Crystal	Symmetry	Case	Functional	Remark	Result	measured
Ag2ZnSiS4	Pc, no. 7	-	hybrid DFT (HSE06)	-	mean electron effective mass 0.23 electron masses	-
Sr3Cu2Sn2	Immm, no. 71	-	DFT (PBEsol)	-	density 5.164 g/cm³; mean distance to the nearest neighbour 2.857 Å; lattice constant a 4.457 Å; lattice constant b 4.795 Å; lattice constant c 18.88 Å; mean distance from the Cu site to its 3 nearest neighbours 2.526 Å	-
CaZnSn4	Immm, no. 71	-	DFT (r2SCAN)	-	calculated band gap 0.0 eV	-
CaPb2Se3	I4/mmm, no. 139	-	TASK	-	calculated band gap 1.9 eV	-
Hf10PdPt	C2/m, no. 12	lattice fixed to that of Ti10PdPt	DFT (PBEsol)	-	density of states within about 0.4 eV of the Fermi level 0.849 states/eV per atom	-
Ti5TaRu6	Cmmm, no. 65	-	PET-OMat-S (machine-learned potential)	-	lowest optical phonon at the zone centre (negative if imaginary) 124.9 cm⁻¹	-
In3AlGa2P3Sb3	P31m, no. 157	ordered, space group P31m, 33% unlike pairs	hybrid DFT (HSE06)	-	energy relative to the P31m order with 67% unlike pairs -0.239 meV/atom	-
Hf2Ni2Au	P4/mbm, no. 127	-	SG4	-	density of states within about 0.2 eV of the Fermi level 0.537 states/eV per atom	-
ScGaAl2O6	P-3m1, no. 164	uniaxial strain ε = +1.5% along [0001]	PET-OMat-S (machine-learned potential)	-	energy relative to the unstrained cell 1.927 meV/atom; uniaxial stress, positive in tension 3.928 GPa	-
Sr3In2O5Se	P4/mmm	-	DFT (PBEsol)	-	lowest optical phonon at the zone centre (negative if imaginary) -94.05 cm⁻¹	-
SrTiN2O8	C2/c, no. 15	-	DFT (r2SCAN)	doubtful	mean electron effective mass 2.85 electron masses	-
LuScRh2Te2	P-4m2, no. 115	-	MS2	-	formation energy -1.1 eV per atom	-
C14H12Br4	P-1, no. 2	under an applied pressure of 1 GPa	rVV10	-	hole mass (harmonic mean over directions) 1.256 m_e	-
Cd5MnPt6	Immm	-	r2SCAN+rVV10	-	density of states within about 0.4 eV of the Fermi level 0.256 states/eV per atom; spin polarisation near the Fermi level -2.70 %; largest spin moment on one atom 4.281 μB	-
PS3F	Pc, no. 7	+1.2% (100) biaxial strain	rev-vdW-DF2	-	volume 23 Å³ per atom	-
Pu2InGe	P4/mmm	-	DFT (PBEsol)	not the ground state	net magnetic moment 0.0 μB per atom	-
AgCuBi2O2Se2	P-4m2, no. 115	-	MACE-MPA-0 (machine-learned potential)	-	lowest optical phonon at the zone centre (negative if imaginary) -32.20 cm⁻¹	-
indium antimonide	Cmcm, no. 63	-	DFT (PBEsol)	-	volume 27 Å³ per atom	InSb (F-43m): volume 34.12 Å³/atom (diffraction)
AgInTeSe	C2	-	DFT (PBEsol)	-	volume 30 Å³ per atom	-
Sc2OsAg	P4/mmm, no. 123	-	hybrid DFT (HSE06)	-	density of states within about 0.2 eV of the Fermi level 0.354 states/eV per atom; mean Fermi velocity 7.239 10⁵ m/s	-
Pb2CdSnTe4	Cccm, no. 66	uniaxial strain ε = -0.8% along [100]	hybrid DFT (HSE06)	-	calculated band gap 0.0 eV	-
Ba3Y4O9	R3, no. 146	+2% (10-10) biaxial strain	DFT (r2SCAN)	doubtful	hole mass (harmonic mean over directions) 1.562 m_e	-
AgCu2GaS4	Pmn21, no. 31	uniaxial strain ε = -2% along [001]	DFT (r2SCAN)	-	calculated band gap 0.0 eV	-
NpCuNO	P4/nmm, no. 129	-	hybrid DFT (HSE06)	-	calculated band gap 0.0 eV	-